TiSiO4 (P-3m1) (in the HfSiO4 lattice) was studied in PBE+U, where its computed smallest direct gap equals 2.961 eV.
ordered SnS1.5Se0.5 (Pm) was studied in DFT (LDA), where its computed smallest direct gap equals 0.965 eV.
ordered Ge0.25Si0.75O2 (C2) (in the SnSi3O8 lattice) was studied in DFT-PBE, where its computed smallest direct gap equals 4.934 eV.
HgAsNI2 (Amm2) was studied in DFT-r2SCAN, where its computed smallest direct gap equals 1.548 eV.
Na2ZnSi2O6 (Fdd2) (+2.25% uniaxial strain along [010], other dimensions held) was studied in DFT-PBE, where its computed smallest direct gap equals 3.767 eV.
Within DFT-r2SCAN, Ge2BiSb3Te8 (Cm) (uniaxially strained by -1.5% along [010]) (remark: doubtful: the gap is so narrow that the bands may be crossed or inverted) is found to have a computed smallest direct gap of 0.102 eV.
Within DFT-PBEsol, HfSi5C6 (P3m1) is found to have a computed smallest direct gap of 1.159 eV.
Within DFT-HSE06, ScTaO4 (Cmmm) is found to have a computed smallest direct gap of 4.058 eV.
Sc2SSeTe (R3m) was studied in DFT-HSE06, where its computed smallest direct gap equals 2.262 eV.
Within HSE06@PBE, SiGe2N4 (P2_1/m) ((010) biaxial strain, ε = +3%) is found to have a computed smallest direct gap of 3.639 eV.
Within PBE0@PBE, Rh2O3(II)-type In2O3 is found to have a computed smallest direct gap of 3.121 eV. Experiment gives In2O3 (cubic bixbyite, Ia-3) an optical gap of 3.75 eV.
Cu2Al2SbPCl2 (C2) ((100) biaxial strain, ε = +1.6%) was studied in DFT-HSE06, where its computed smallest direct gap equals 2.340 eV.
Within HSE06@PBE, orthorhombic tridymite (SiO2) (C222_1) (uniaxially strained by +1.2% along [100]) is found to have a computed smallest direct gap of 7.324 eV. In experiments on unstrained SiO2 (P42/mnm), the optical gap is 8.75 eV (single crystal, 290 K, optical absorption threshold).
Within DFT-PBE, beta-GaAlO3 is found to have a computed smallest direct gap of 3.452 eV. When GaAlO3 (alloy, R-3c) is measured, the band gap is 6.45 eV (film, XPS energy-loss onset).
wurtzite CdS (P63mc) (-2.4% biaxial strain in the (0001) plane, other dimensions held) was studied in GLLB-SC, where its computed smallest direct gap equals 2.388 eV. When unstrained CdS (wurtzite, P63mc) is measured, the band gap is 2.45 eV (direct).
Within PBE+D3(BJ), ordered GaSe0.5S0.5 (P-6m2) (under uniaxial strain of -2.4% in the [1-100] direction, other dimensions fixed) is found to have a computed smallest direct gap of 1.232 eV.
Within DFT-r2SCAN, Ge3Si (R3m) (+2.4% biaxial strain in the (11-20) plane) is found to have a computed smallest direct gap of 0.352 eV.
ordered ZnS0.5Te0.5 (R3m) was studied in PBEsol+D3, where its computed smallest direct gap equals 0.274 eV.
MgZn2S3 (P3m1) ((0001) biaxial strain, ε = +3%) was studied in PBE0, where its computed smallest direct gap equals 4.115 eV.
HfZrSnSe6 (P3m1) was studied in rSCAN, where its computed smallest direct gap equals 1.217 eV.
Within PBE0@PBE, Sr2HfZrO6 (Pmm2) (at a pressure of 6 GPa) is found to have a computed smallest direct gap of 6.458 eV.
Within HSE06@PBE, AlSb ((001) biaxial strain, ε = -1.2%) is found to have a computed smallest direct gap of 2.029 eV. Experimentally, unstrained AlSb (zincblende, F-43m) has a smallest direct gap of 2.22 eV (298 K, electroreflectance).
MoSSe (P3m1) ((0001) biaxial strain, ε = -0.75%) was studied in GFN1-xTB (tight binding) (remark: doubtful: it relaxed to a cell whose proportions differ from the given one's by over 8%), where its computed smallest direct gap equals 0.696 eV.
Within DFT-PBE, ordered Hf0.75Ti0.25O2 (Immm) ((001) biaxial strain, ε∥ = +2.25%, ε⊥ = 0) is found to have a computed smallest direct gap of 2.380 eV.